MnCoB₂ in Pmc2₁ | HSE06 | calculated band gap: 0.00 eV
Nb₂W₂CN₂ in C2, C2 site ordering | r2SCAN | calculated band gap: 0.00 eV
Ba2BiTaO6 in C2/m, +1.5% uniaxial strain along [001] | HSE06 | calculated band gap: 3.44 eV [measured: Ba2BiTaO6 (R-3): band gap = 3.2 eV (film, 40 nm, optical absorption)]
Al₆C₃N₂ in R-3m, uniaxial strain ∥ [1-100]: +1%, transverse dimensions constant | r2SCAN | calculated band gap: 0.00 eV
VRe₃Te₈ in R-3m | SCAN+rVV10 | calculated band gap: 0.00 eV
WNi₄Al₃ in I4/mmm, uniaxially strained by +2% along [001] | HSE06 | calculated band gap: 0.00 eV
RuCo₂NiAl₄ in P4/mmm, +2.4% biaxial (100) strain at constant perpendicular cell length | HSE06 | calculated band gap: 0.00 eV
C₅H₃ClN₂O₂ in P1 | rVV10 | calculated band gap: 2.38 eV
InNbS3 in P21/m, -0.5% biaxial strain in the (100) plane | HSE06+D3(BJ) | calculated band gap: 0.00 eV
CaSc₂O₄ in Pnma, uniaxially strained by +1.5% along [010] | HSE06 | calculated band gap: 5.22 eV
Hf₃STe₅ in P3m1 | HSE06+D3(BJ) | calculated band gap: 0.00 eV
Cd2Be3Se5 in I-4m2 | r2SCAN | calculated band gap: 2.26 eV
Sn2SiGe5C2 in Cm | r2SCAN | calculated band gap: 0.00 eV
Au4Ga3Bi3 in P3m1 | HSE06 | calculated band gap: 0.00 eV
Sb₂Se₂Te in R-3m | HSE06+D3 | calculated band gap: 0.82 eV
Zr2Al3Ni in R-3m, on the lattice of Zr2Fe3Ni | r2SCAN | calculated band gap: 0.00 eV